Computed values

VSe5 (P-1) by r2SCAN+rVV10 => site magnetic moment (max.) 1.20 μ_B, saturation magnetization 0.00 T, magnetic energy difference ΔE = E_other − EFM (lowest-energy other order) -97 meV per magnetic atom
monoclinic NiZnSi2O6 (C2/c) by r2SCAN+rVV10 (remark: the magnetic order is undecided) => site magnetic moment (max.) 1.68 μ_B, saturation magnetization 0.22 T, magnetic energy difference ΔE = E_other − EFM (lowest-energy other order) -1 meV per magnetic atom
cubic V4Pd3CaO12 (Im-3) by DFT-r2SCAN => site magnetic moment (max.) 0.88 μ_B, saturation magnetization 0.23 T, unsigned degree of spin polarisation at EF 100 %, magnetic energy difference ΔE = E_other − EFM (lowest-energy other order) 57 meV per magnetic atom
Sr2NiTaO6 (I4/m) by DFT-r2SCAN (remark: the magnetic order is undecided) => site magnetic moment (max.) 0.91 μ_B, saturation magnetization 0.10 T, unsigned degree of spin polarisation at EF 100 %, magnetic energy difference ΔE = E_other − EFM (lowest-energy other order) 0.0 meV per magnetic atom
trigonal V2Sc4O9 (P-3c1) by r2SCAN+U => site magnetic moment (max.) 1.52 μ_B, saturation magnetization 0.00 T, magnetic energy difference ΔE = E_other − EFM (lowest-energy other order) -7 meV per magnetic atom
rhombohedral CoFe6 (R-3m) by DFT-r2SCAN => site magnetic moment (max.) 2.88 μ_B, saturation magnetization 2.53 T, unsigned degree of spin polarisation at EF 60 %, magnetic energy difference ΔE = E_other − EFM (lowest-energy other order) 160 meV per magnetic atom
orthorhombic Co6Fe5Ge (Immm) by DFT-r2SCAN => site magnetic moment (max.) 3.14 μ_B, saturation magnetization 2.14 T, unsigned degree of spin polarisation at EF 4 %, magnetic energy difference ΔE = E_other − EFM (lowest-energy other order) 161 meV per magnetic atom
Ca2MnF6 (P-3m1) by r2SCAN+U => site magnetic moment (max.) 4.37 μ_B, saturation magnetization 0.00 T, magnetic energy difference ΔE = E_other − EFM (lowest-energy other order) -4 meV per magnetic atom
orthorhombic Al5Co6Mn (Cmmm) by DFT-r2SCAN => site magnetic moment (max.) 3.20 μ_B, saturation magnetization 0.00 T, unsigned degree of spin polarisation at EF 0.00 %, magnetic energy difference ΔE = E_other − EFM (lowest-energy other order) -10 meV per magnetic atom
triclinic TiCu7Sr16O28 (P1) by r2SCAN+U (remark: the magnetic order is undecided) => site magnetic moment (max.) 0.62 μ_B, saturation magnetization 0.02 T, magnetic energy difference ΔE = E_other − EFM (lowest-energy other order) 0.0 meV per magnetic atom
orthorhombic Ir2Mn (Cmmm) by DFT-r2SCAN => site magnetic moment (max.) 3.44 μ_B, saturation magnetization 0.00 T, unsigned degree of spin polarisation at EF 0.00 %, magnetic energy difference ΔE = E_other − EFM (lowest-energy other order) -175 meV per magnetic atom
ErTiGe (P4/nmm) by DFT-r2SCAN (remark: 4f moments left out) => site magnetic moment (max.) 0.72 μ_B, saturation magnetization 0.09 T, unsigned degree of spin polarisation at EF 33 %, magnetic energy difference ΔE = E_other − EFM (lowest-energy other order) 5 meV per magnetic atom; vs experiment: ordered moment 8.6 μB (for Er, give or take 0.2, at 2 K, by neutron diffraction, on a powder), saturation moment per atom 2.767 μB (polycrystal, in a saturating field, 2 K, magnetisation isotherm up to 7 T)
Ti8Si (C2/m) by DFT-r2SCAN (remark: the magnetic order is undecided) => site magnetic moment (max.) 0.43 μ_B, saturation magnetization 0.00 T, unsigned degree of spin polarisation at EF 0.00 %
triclinic CoY15Se16S16 (P1) by DFT-r2SCAN => site magnetic moment (max.) 2.61 μ_B, saturation magnetization 0.00 T, magnetic energy difference ΔE = E_other − EFM (lowest-energy other order) -1 meV per magnetic atom
rhombohedral MgFeC2O6 (R-3) by r2SCAN+U (remark: the magnetic order is undecided) => site magnetic moment (max.) 3.51 μ_B, saturation magnetization 0.00 T, magnetic energy difference ΔE = E_other − EFM (lowest-energy other order) 0.0 meV per magnetic atom
tetragonal CrPtSbO6 (P42nm) by DFT-HSE06 => site magnetic moment (max.) 2.43 μ_B, saturation magnetization 0.00 T, magnetic energy difference ΔE = E_other − EFM (lowest-energy other order) -2 meV per magnetic atom
rhombohedral TcLi2I6 (R-3) by r2SCAN+rVV10 => site magnetic moment (max.) 2.35 μ_B, saturation magnetization 0.00 T, magnetic energy difference ΔE = E_other − EFM (lowest-energy other order) -9 meV per magnetic atom
orthorhombic CrScGe2 (Pbam) by r2SCAN+rVV10 => site magnetic moment (max.) 2.69 μ_B, saturation magnetization 0.00 T, unsigned degree of spin polarisation at EF 0.00 %, magnetic energy difference ΔE = E_other − EFM (lowest-energy other order) -123 meV per magnetic atom
cubic ZrHfEuBaO6 (F-43m) by DFT-HSE06 (remark: the magnetic order is undecided) => site magnetic moment (max.) 6.91 μ_B, saturation magnetization 0.57 T, magnetic energy difference ΔE = E_other − EFM (lowest-energy other order) 1 meV per magnetic atom
triclinic V5Li4O10 (P1) by r2SCAN+U => site magnetic moment (max.) 1.50 μ_B, saturation magnetization 0.00 T, magnetic energy difference ΔE = E_other − EFM (lowest-energy other order) -28 meV per magnetic atom
La5Pb2Sb (Pbam) by r2SCAN+rVV10 => site magnetic moment (max.) 0.25 μ_B, saturation magnetization 0.06 T, unsigned degree of spin polarisation at EF 2 %, magnetic energy difference ΔE = E_other − EFM (lowest-energy other order) 16 meV per magnetic atom
orthorhombic GaFeGe (Fddd) by DFT-r2SCAN => site magnetic moment (max.) 2.09 μ_B, saturation magnetization 0.52 T, unsigned degree of spin polarisation at EF 19 %, magnetic energy difference ΔE = E_other − EFM (lowest-energy other order) 15 meV per magnetic atom
triclinic Nb7RuLi24O28 (P1) by DFT-r2SCAN (remark: the magnetic order is undecided) => site magnetic moment (max.) 0.21 μ_B, saturation magnetization 0.02 T, magnetic energy difference ΔE = E_other − EFM (lowest-energy other order) 0.0 meV per magnetic atom
cubic InBa (Pm-3m) by DFT-r2SCAN => site magnetic moment (max.) 0.44 μ_B, saturation magnetization 0.00 T, unsigned degree of spin polarisation at EF 0.00 %, magnetic energy difference ΔE = E_other − EFM (lowest-energy other order) -30 meV per magnetic atom